Compound	Space group	Case	Method	Remark	Result	observed
Bi<sub>3</sub>Al<sub>3</sub>Cd<sub>2</sub>ZnSe<sub>3</sub>	Cm	keeping the ZnCd<sub>2</sub>Al<sub>3</sub>Bi<sub>3</sub>Te<sub>3</sub> lattice	PBEsol	without LO-TO splitting	highest Γ-point phonon frequency 294 cm⁻¹	-
Au3Ag2	C2/m	-	r2SCAN	-	volume 17.4 Å³/atom	-
AlCuPt<sub>2</sub>	I4/mmm	-	OFR2	-	formation energy from the elements -0.71 eV per atom	-
NiTiSi<sub>4</sub>	P4/mmm	-0.8% (100) biaxial strain	PBEsol	-	computed E<sub>g</sub> 0.00 eV	-
Zr2CN4	P-3m1	-	QSGW	-	computed E<sub>g</sub> 3.48 eV	-
Nb3TaMo4	P4/mmm	-	r2SCAN	-	frequency of the lowest Γ-point optical mode (negative values denote imaginary frequencies) 55.43 cm⁻¹	-
Mo<sub>2</sub>Nb	Cmme	-	PBEsol	-	volume 16.0 Å³/atom	-
CdRb<sub>2</sub>O<sub>2</sub>	I4/mmm	-	LDA	-	volume 22.1 Å³/atom	-
Cu<sub>2</sub>CaS<sub>2</sub>	P-3m1	-	HSE06	-	computed E<sub>g</sub> 2.38 eV	-
CuAsS	P-3m1	-	HSE06	-	volume 19.5 Å³/atom	CuAsS (Pnma): volume 19.37 Å³/atom (diffraction)
Al<sub>4</sub>Ga<sub>2</sub>PNAs<sub>4</sub>	Cm	+3% [001]/[010] shear strain	PBEsol	without LO-TO splitting	highest Γ-point phonon frequency 607 cm⁻¹	-
Pt4Sn	I4/m	-	PBEsol	-	frequency of the lowest Γ-point optical mode (negative values denote imaginary frequencies) 87.39 cm⁻¹	-
In2Se	P-3m1	-	LDA	-	electronic density of states near the Fermi level (within about 0.2 eV) 0.301 states/eV per atom; Fermi-surface average of v<sub>F</sub> 8.357 10⁵ m/s	-
Na<sub>2</sub>RbKSe<sub>2</sub>	P4mm	-	PBEsol	-	K<sub>0</sub> 21 GPa	-
TiHf<sub>2</sub>S<sub>6</sub>	C2/m	-	rVV10	-	formation energy from the elements -1.60 eV per atom	-
Al<sub>4</sub>CoMn<sub>5</sub>Fe<sub>2</sub>	I4mm	-	r2SCAN	-	net spin moment 1.89 μB per atom	-
GaTiSi	Cmcm	[010] axis strained uniaxially by +1.6%	rVV10	-	electronic density of states near the Fermi level (within about 0.2 eV) 0.534 states/eV per atom	-
HgZn3S4	P3m1	-	r2SCAN	doubtful: two programs disagree under PBEsol	c-axis lattice thermal conductivity at 300 K 1.635 W/mK; mean κ<sub>lat</sub> of the monoisotopic crystal at T = 300 K 3.471 W/mK	-
Pb3Ta2O8	R-3m	on the lattice of Ba3Ta2O8	r2SCAN+rVV10	-	computed E<sub>g</sub> 3.60 eV	-
hcp gold	-	-	vdW-DF-C09	-	volume 17.4 Å³/atom	volume 17.77 Å³/atom (diffraction)
TaNi2Ga	Fm-3m	-	r2SCAN+SOC	-	electronic density of states near the Fermi level (within about 0.2 eV) 0.525 states/eV per atom	-
In<sub>3</sub>Sc<sub>4</sub>N<sub>7</sub>	R3m	-	PET-OMat-S+D3(BJ) (machine-learned potential)	-	frequency of the lowest Γ-point optical mode (negative values denote imaginary frequencies) 66.14 cm⁻¹	-
CuAu-ordered copper aluminum diselenide	P-4m2	[110] axis strained uniaxially by +1.6%	sX-LDA	-	frequency of the lowest Γ-point optical mode (negative values denote imaginary frequencies) 77.09 cm⁻¹	-
rubidium hydrosulfide (RbHS)	Cmcm	+2% (001) biaxial strain	r2SCAN+D3(BJ)	-	computed minimum direct band gap 3.633 eV	-